Calculated properties

| Crystal | Symmetry | System | Method | Result | experiment |
|---|---|---|---|---|---|
| Na₃Hg₂ | P4/mbm | - | PET-OMAD-S (machine-learned potential) | volume per atom 27.6 A^3/atom | Na3Hg2 (P42/mnm): volume 28.31 Å³/atom (diffraction) |
| Al₃PAs₂ | P3m1 | - | GFN1-xTB (tight binding) | elastic stiffness c44 26.98 GPa | - |
| AgCuCl2 | P3m1 | +3.6% biaxial strain in the (0001) plane | LDA | volume per atom 20.8 A^3/atom | - |
| nickel disilicide | I4/mmm | - | r2SCAN | volume per atom 12.6 A^3/atom | NiSi2 (Fm-3m): volume 13.17 Å³/atom (diffraction) |